Within AM05, Ga incorporated on the Si sublattice (GaSi) in MoGeSi (space group I4mm) (1 in every 9 substituted) (remark: doubtful: it includes the strain energy of another functional's geometry) is found to have a substitutional energy of 0.56 eV. The (112̄0) facet of TaCu (space group R3̄m) (5.5-Å-thick slab) was studied in RPBE, where its vacuum work function equals 3.48 eV. Within DFT-PBE, Ge incorporated on the Ga sublattice (GeGa) in zinc-blende gallium nitride (1 in every 16 substituted) is found to have a calculated largest energy gap near the Fermi level of 1.731 eV and a calculated electronic gap between occupied and empty levels of 0.000 eV. In the lab, undoped GaN (zincblende, F-43m) shows a band gap of 3.3 eV (0 K). Li2CS3 (space group C2/c) was studied in DFT-PBEsol, where its effective mass of electrons equals 0.85 mₑ. Al incorporated on the Zn sublattice (AlZn) (site 1 of 2) in Zn₂HfSnO₆ (space group R3) (1 in every 8 substituted) was studied in PET-OMat-S (machine-learned potential), where its substitutional energy equals -2.90 eV. Within DFT-PBE, the (0 1 0) facet of FeB-type lanthanum monosilicide (space group Pnma) (8.0-Å-thick slab) is found to have a N(E) within ~0.2 eV of EF of 0.763 states/eV per atom. Within r2SCAN+D3(BJ), a sheet of AgBiPCl (space group R3m) (3 layers) is found to have a mean nearest-neighbour distance of 2.665 Å, a vertical distance between the top and bottom atoms of 19.11 Å and an average spacing between neighboring layers of 7.282 Å. Within PET-OMat-S (machine-learned potential), Br incorporated on the S sublattice (BrS) (site 1 of 3) in ordered Sn₀.₅Ge₀.₅S₁.₅Se₀.₅ (space group P1) (1 in every 18 substituted) is found to have a substitutional energy of 0.02 eV. Within DFT-PBE, vanadium incorporated on the Ti sublattice in cubic strontium titanate (12.5% V-doped) is found to have a total magnetic moment per cell of 1 μ_B and a maximum atom-resolved spin moment of 0.740 μ_B. Within DFT-PBEsol, the (101̄1) facet of Y₂TeO₆ (space group R3̄) (14.7-Å-thick slab) is found to have an IP of 6.00 eV. CaMg₇Si₄ (space group P4̄3m) was studied in DFT-PBE, where its directionally averaged hole effective mass (harmonic mean) equals 0.438 mₑ, its shear modulus (VRH average) equals 38.14 GPa, its Young's modulus (Voigt–Reuss–Hill average) equals 91.60 GPa, its ω_max(Γ) of the simulation cell equals 314.6 cm^-1, its excess enthalpy over a mechanical mixture of Fm3̄m Mg₂Si and Fm3̄m Ca₂Si equals 16.68 meV per atom and its ν_VRH equals 0.201. A film, in (100) orientation, of ordered AlP₀.₆As₀.₄ (~8 Å slab cut parallel to the {110} planes of the cubic parent structure) was studied in DFT-PBE, where its conduction band minimum below the vacuum level equals 4.24 eV. Within PBE+D3(BJ), a neutral Te-site vacancy (VTe) (next to 3 Ti) in TiSnS₂Te₂ (space group P3m1) (24-atom supercell) is found to have a N(E) within ~0.4 eV of EF of 0.710 states/eV per atom. Within DFT-HSE06, the (11-20) surface of Zn2SSe (space group P3m1) (3.9 Å film) is found to have a calculated bandgap energy of 3.97 eV. Within DFT-r2SCAN, CsErS₄ (space group P4/nbm) (remark: not the ground state) is found to have a magnetic moment of 0.50 μ_B/atom. The (100) surface of WGeSi (space group Cmmm) (9.2 Å film) was studied in DFT-r2SCAN, where its vacuum work function equals 4.39 eV. Within DFT-PBE, hcp rhodium (space group P6₃/mmc) is found to have an a of 2.724 Å, a unit cell dimension c of 4.385 Å, a density of 12.13 g/cm³, a mean nearest-neighbour distance of 2.698 Å and a shortest nearest-neighbor distance of 2.698 Å. Measurements on Rh (fcc, Fm-3m) find a density of 12.44 g/cm³ (293 K). LaIrGe (space group I41md) was studied in DFT-r2SCAN, where its a equals 4.378 Å and its unit cell dimension c equals 14.22 Å. Within DFT-r2SCAN, C incorporated on the N sublattice (CN) (site 1 of 2) in HfWN (space group P31m) (16.7% C-doped) is found to have a N(E) within ~0.4 eV of EF of 0.280 states/eV per atom. A neutral Ga-on-In antisite (GaIn) (site 1 of 2) in ordered InAl₀.₅Ga₀.₅S₃ (space group R3) (30-atom supercell) was studied in HSE06@PBE, where its calculated largest energy gap near the Fermi level equals 1.470 eV and its calculated electronic gap between occupied and empty levels equals 1.470 eV. Within rev-vdW-DF2, a neutral S-site vacancy (VS) in PdSeS (space group Pca2₁) (24-atom supercell) is found to have a mean outward relaxation of the nearest neighbours around the defect of -0.151 Å and a max. displacement of host atoms of 0.479 Å. Within MACE-MPA-0 (machine-learned potential), LuLaB₈ (space group Pmc2₁) is found to have a volume of 10.5 A^3/atom. Within r2SCAN+rVV10, a neutral Se-on-Te antisite (site 1 of 2) in In2TeSe (space group Pmn21) (32-atom cell, from the pure elements) (remark: doubtful: it includes the strain energy of another functional's geometry) is found to have a defect formation energy of -0.39 eV. Within DFT-PBEsol, a neutral Si vacancy in Y2GeSiO7 (space group Cm) (55-atom cell) is found to have a mean outward relaxation of the nearest neighbours around the defect of 0.142 Å and a max. displacement of host atoms of 0.593 Å. A neutral S self-interstitial (Sᵢ) in hawleyite (cadmium sulfide) (32-atom supercell) was studied in HSE06@PBE, where its calculated largest energy gap near the Fermi level equals 1.755 eV and its calculated electronic gap between occupied and empty levels equals 1.755 eV. In the lab, undoped CdS (sphalerite, F-43m) shows a band gap of 2.42 eV (298 K). Bi incorporated on the Sn sublattice (BiSn) in HfSn₃S₈ (space group R3̄m) (1 in every 6 substituted) was studied in DFT-PBEsol (remark: doubtful: it includes the strain energy of another functional's geometry), where its substitutional energy equals 1.05 eV. Within AM05, ordered Al₀.₂₅In₀.₅Ga₀.₂₅Te (space group I222) is found to have a formation energy per atom of -0.15 eV atom⁻¹. The (112̄0) facet of CoAuIn₂Al₂ (space group R3̄m) (6.3-Å-thick slab) was studied in DFT-PBE, where its vacuum work function equals 4.32 eV. Within DFT-HSE06, a neutral S-on-Mo antisite (SMo) (next to 3 S and 3 Se) in ordered MoS₀.₅Se₁.₅ (space group P3m1) (24-atom supercell) is found to have a calculated largest energy gap near the Fermi level of 0.416 eV, a calculated electronic gap between occupied and empty levels of 0.416 eV, a total magnetic moment per cell of 2 μ_B and a maximum atom-resolved spin moment of 0.258 μ_B. NaCl-type lanthanum monosulfide was studied in DFT-PBEsol, where its a equals 5.803 Å, its density equals 5.810 g/cm³, its mean nearest-neighbour distance equals 2.902 Å and its shortest nearest-neighbor distance equals 2.902 Å. Experimentally, it has a = 5.854 Å and a density of 5.75 g/cm³ (293 K). Within GW (G0W0@PBE), Mg3ZnO4 (space group P-43m) is found to have a calculated bandgap energy of 4.38 eV. Within DFT-PBE, SrAs (space group P6̄2m) (remark: doubtful: it includes the strain energy of another functional's geometry) is found to have a formation energy per atom of -1.18 eV atom⁻¹.